{"compound": "BiSbTe2Se2", "space_group": "Cm", "system": "at 0.5 GPa", "method": "SCAN0", "remark": "doubtful", "calculated Eg [eV]": 1.21}
{"compound": "InMo3O9", "space_group": "P6mm", "system": "ε = +3.6% along [0001], all other strain components zero", "method": "PBEsol", "electronic density of states near the Fermi level (within about 0.4 eV) [states/eV per atom]": 0.307, "spin polarisation of the electronic states near the Fermi level [%]": 15.96, "maximum local spin moment [μB]": 0.222, "strain-induced change in total energy [meV per atom]": 3.922, "σ_uniaxial (tensile > 0) [GPa]": 2.593}
{"compound": "Ag2Se", "space_group": "Pn-3m", "observed": "Ag2Se (P212121): volume = 19.80 Å³/atom (diffraction)", "method": "CHGNet 0.3.0 (machine-learned potential)", "average volume per atom [Å3/atom]": 31.6}
{"compound": "HfTe", "space_group": "P4/nmm", "system": "under biaxial strain of +1.2% in the (001) plane", "method": "optPBE-vdW", "electronic density of states near the Fermi level (within about 0.2 eV) [states/eV per atom]": 0.675, "average band velocity magnitude at EF [10⁵ m/s]": 2.949, "strain-induced change in total energy [meV per atom]": 4.291, "average in-plane normal stress (+ tensile, − compressive) [GPa]": 2.291}
{"compound": "CdAg2SiS3Te", "space_group": "Pm", "method": "PET-OMat-S (machine-learned potential)", "formation energy [eV per atom]": -0.37}
{"compound": "C6HBr2N3O6", "space_group": "C2", "system": "at 4.5 GPa", "method": "DD-RSH-CAM", "calculated Eg [eV]": 4.14}
{"compound": "Ni2Rh4Ti2B", "space_group": "I4/mmm", "method": "r2SCAN", "formation energy [eV per atom]": -0.66}
{"compound": "BaYCuNiO5", "space_group": "P4mm", "method": "PBEsol", "reflectivity at 589 nm [%]": 42.51, "real refractive index (589 nm)": 1.363, "real refractive index (193 nm)": 2.128, "optical extinction coefficient at a wavelength of 193 nm": 0.701}
{"compound": "Al3Co4Ge", "space_group": "Pmmm", "method": "PET-OMat-S (machine-learned potential)", "formation energy [eV per atom]": -0.48}
{"compound": "Ni2WTiSi2", "space_group": "P21/m", "method": "MS0", "remark": "doubtful: it includes the strain energy of another functional's geometry", "formation energy [eV per atom]": -0.52}
{"compound": "ZrGeO4", "space_group": "Pmmm", "method": "r2SCAN", "crystal density [g/cm3]": 5.592, "average nearest-neighbor distance [Å]": 1.968, "a-axis lattice constant [Å]": 3.078, "b lattice parameter [Å]": 6.603, "cell length c [Å]": 6.658, "mean Ge-site bond distance (CN = 6) [Å]": 1.974}
{"compound": "Mg5Sc3", "space_group": "I4/mmm", "method": "MACE-MPA-0 (machine-learned potential)", "bulk modulus [GPa]": 48}
{"compound": "Fe7Hf2", "space_group": "C2/m", "method": "PBEsol", "a-axis lattice constant [Å]": 4.730, "b lattice parameter [Å]": 8.206, "cell length c [Å]": 6.178, "crystal density [g/cm3]": 10.72, "average nearest-neighbor distance [Å]": 2.483, "cell angle beta (conventional cell) [degrees]": 104.9}
{"compound": "kesterite-type Cu2ZnGeSe4", "method": "r2SCAN", "formation energy [eV per atom]": -0.44}
{"compound": "Cr2TaNbC4", "space_group": "R-3m", "system": "R-3m order with 20% unlike pairs", "method": "PET-OMat-S (machine-learned potential)", "average volume per atom [Å3/atom]": 10.0}
{"compound": "SrZnO2", "space_group": "R-3m", "system": "-2% biaxial strain in the (10-10) plane", "observed": "unstrained SrZnO2 (Pnma): volume = 13.90 Å³/atom (diffraction)", "method": "vdW-DF2", "average volume per atom [Å3/atom]": 19.8}
{"compound": "SnZn2Ba2", "space_group": "C2/c", "method": "HSE06", "electronic density of states near the Fermi level (within about 0.2 eV) [states/eV per atom]": 0.527}
{"compound": "SnAl2SrO6", "space_group": "P4/mmm", "method": "rigid-ion Morse (force field)", "C44 [GPa]": 109.4, "Poisson's ratio (Voigt–Reuss–Hill average)": 0.335}
{"compound": "L12 PtFe3", "system": "+1% equibiaxial strain in (111), other strain components zero", "method": "r2SCAN", "remark": "doubtful: the average over energy may be far from the value at the Fermi level itself, and can even change the other way", "electronic density of states near the Fermi level (within about 0.2 eV) [states/eV per atom]": 0.926}
{"compound": "Cu7S5SeTe", "space_group": "R3m", "method": "PET-OMat-S (machine-learned potential)", "C44 [GPa]": 11.49, "Poisson's ratio (Voigt–Reuss–Hill average)": 0.427, "longitudinal sound velocity vl (polycrystalline) [km/s]": 4.258, "transverse elastic wave velocity in the polycrystal [km/s]": 1.516, "ΘD (elastic) [K]": 192.3}
{"compound": "Sr3RuFe2O9", "space_group": "P-3m1", "method": "SCAN+rVV10", "magnetic moment per atom [μB per atom]": 0.73}
{"compound": "CuPt6Fe", "space_group": "I4/mmm", "method": "MACE-MPA-0 (machine-learned potential)", "shear modulus (VRH average) [GPa]": 87.02, "Young's modulus (Voigt–Reuss–Hill average) [GPa]": 232.2, "Poisson's ratio (Voigt–Reuss–Hill average)": 0.334, "longitudinal sound velocity vl (polycrystalline) [km/s]": 4.405, "transverse elastic wave velocity in the polycrystal [km/s]": 2.198, "ΘD (elastic) [K]": 298.6}
{"compound": "Al3InSbAs3", "space_group": "P3m1", "method": "TASK", "directional harmonic mean hole mass ⟨1/mh*⟩⁻¹ [mₑ]": 0.291}
{"compound": "alpha-Pt3Nb", "system": "under biaxial strain of +1% in the (001) plane", "method": "LDA", "electronic density of states near the Fermi level (within about 0.2 eV) [states/eV per atom]": 0.608}
{"compound": "Na9PTe3", "space_group": "Pm-3m", "method": "PBEsol+D3(BJ)", "formation energy [eV per atom]": -0.77}
{"compound": "Ga6Co5V", "space_group": "Immm", "system": "under biaxial strain of +2% in the (010) plane", "method": "SevenNet-l3i5 (machine-learned potential)", "strain-induced change in total energy [meV per atom]": 2.915, "average in-plane normal stress (+ tensile, − compressive) [GPa]": 2.021}
{"compound": "Al6AgPtRu2", "space_group": "Amm2", "method": "HISS", "electronic density of states near the Fermi level (within about 0.2 eV) [states/eV per atom]": 0.106}
{"compound": "Au2PtCd3", "space_group": "P4/mmm", "method": "LDA", "electronic density of states near the Fermi level (within about 0.2 eV) [states/eV per atom]": 0.320}
{"compound": "ZnBeGe2As4", "space_group": "I-42m", "method": "PET-MAD-S 1.6 (machine-learned potential)", "remark": "without LO-TO splitting", "highest Γ-point phonon frequency [cm⁻¹]": 517}
{"compound": "Sn2NbS2Se4", "space_group": "P3m1", "system": "under biaxial strain of +1.2% in the (0001) plane", "method": "rev-vdW-DF2", "average volume per atom [Å3/atom]": 23.3}
{"compound": "BiAu2Ba4P", "space_group": "Pmmm", "system": "shear strain of +3.38% between the [001] and [010] directions", "method": "HLE17", "calculated Eg [eV]": 0.43}
{"compound": "ZnLiPtPd", "space_group": "I4/mmm", "method": "HSE06", "bulk modulus [GPa]": 123}